{"formula": "Ti2Co5NiAl4", "sg": "I4/mmm", "case": "+1.5% uniaxial strain along [001]", "xc": "AM05", "mean density of states in a window of roughly ±0.4 eV centred on E_F [states/eV per atom]": 0.708}
{"formula": "Hf2TiFe4Ge4", "sg": "Immm", "xc": "PBEsol", "mean density of states in a window of roughly ±0.4 eV centred on E_F [states/eV per atom]": 0.927, "spin polarization ratio near the Fermi energy [%]": -25.45, "largest atomic spin magnetic moment [Bohr magnetons]": 1.188}
{"formula": "Mo3Co4Ni5", "sg": "P4/mmm", "case": "uniaxial strain ∥ [110]: -2.25%", "xc": "PBEsol", "mean density of states in a window of roughly ±0.4 eV centred on E_F [states/eV per atom]": 1.256, "E(ε) − E(0) [meV/atom]": 5.800, "axial stress under uniaxial loading (tensile positive) [GPa]": -7.782}
{"formula": "V9MoW", "sg": "Cm", "xc": "r2SCAN", "mean density of states in a window of roughly ±0.4 eV centred on E_F [states/eV per atom]": 1.322}
{"formula": "VPt3Se6Te2", "sg": "P3m1", "xc": "rev-vdW-DF2", "remark": "doubtful: the cells may differ in a second way, such as a distortion that only some of them made, so their differences needn't come from the stated change", "mean density of states in a window of roughly ±0.4 eV centred on E_F [states/eV per atom]": 0.477}
{"formula": "ScZn4As2", "sg": "P42/mnm", "xc": "r2SCAN", "mean density of states in a window of roughly ±0.4 eV centred on E_F [states/eV per atom]": 0.464}
{"formula": "ReWCr10", "sg": "P-1", "case": "+2% equibiaxial strain in (001)", "xc": "r2SCAN+rVV10", "mean density of states in a window of roughly ±0.4 eV centred on E_F [states/eV per atom]": 0.775, "E(ε) − E(0) [meV/atom]": 15.44, "average in-plane normal stress (+ tensile, − compressive) [GPa]": 9.970}
{"formula": "Y8S3", "sg": "R-3m", "xc": "PBEsol", "mean density of states in a window of roughly ±0.4 eV centred on E_F [states/eV per atom]": 1.016}
{"formula": "Ni2TeSe3", "sg": "R-3m", "xc": "LDA", "mean density of states in a window of roughly ±0.4 eV centred on E_F [states/eV per atom]": 0.573}
{"formula": "UNi2Ge2", "sg": "I4/mmm", "case": "+3% equibiaxial strain in (100)", "xc": "SCAN+rVV10", "mean density of states in a window of roughly ±0.4 eV centred on E_F [states/eV per atom]": 1.644, "largest atomic spin magnetic moment [Bohr magnetons]": 2.252}
{"formula": "TiAu4Zn3", "sg": "I41/amd", "xc": "LDA", "mean density of states in a window of roughly ±0.4 eV centred on E_F [states/eV per atom]": 0.549}
{"formula": "TaNb2Ni2Al7", "sg": "Cm", "case": "under uniaxial strain of +3% in the [010] direction, other dimensions fixed", "xc": "HSE06", "mean density of states in a window of roughly ±0.4 eV centred on E_F [states/eV per atom]": 0.393}
{"formula": "Fe2Ru9Zn", "sg": "P4/mmm", "xc": "PBEsol", "mean density of states in a window of roughly ±0.4 eV centred on E_F [states/eV per atom]": 1.175, "spin polarization ratio near the Fermi energy [%]": -3.50, "largest atomic spin magnetic moment [Bohr magnetons]": 0.751}
{"formula": "CaY2Au2AgIn3", "sg": "Imm2", "xc": "r2SCAN+rVV10+SOC", "mean density of states in a window of roughly ±0.4 eV centred on E_F [states/eV per atom]": 0.401}
{"formula": "TiPtO4", "sg": "P2/m", "xc": "LDA", "mean density of states in a window of roughly ±0.4 eV centred on E_F [states/eV per atom]": 0.141}
{"formula": "D019 Fe3Ge", "case": "up-down-up-down spin configuration", "expt.": "Fe3Ge (hexagonal kagome, Mn3Sn type, P63/mmc): ordered moment = 2 μB (for Fe)", "xc": "LDA", "mean density of states in a window of roughly ±0.4 eV centred on E_F [states/eV per atom]": 1.490, "largest atomic spin magnetic moment [Bohr magnetons]": 1.649, "energy difference E − E(ferromagnetic start) [meV per Fe atom]": 110.2}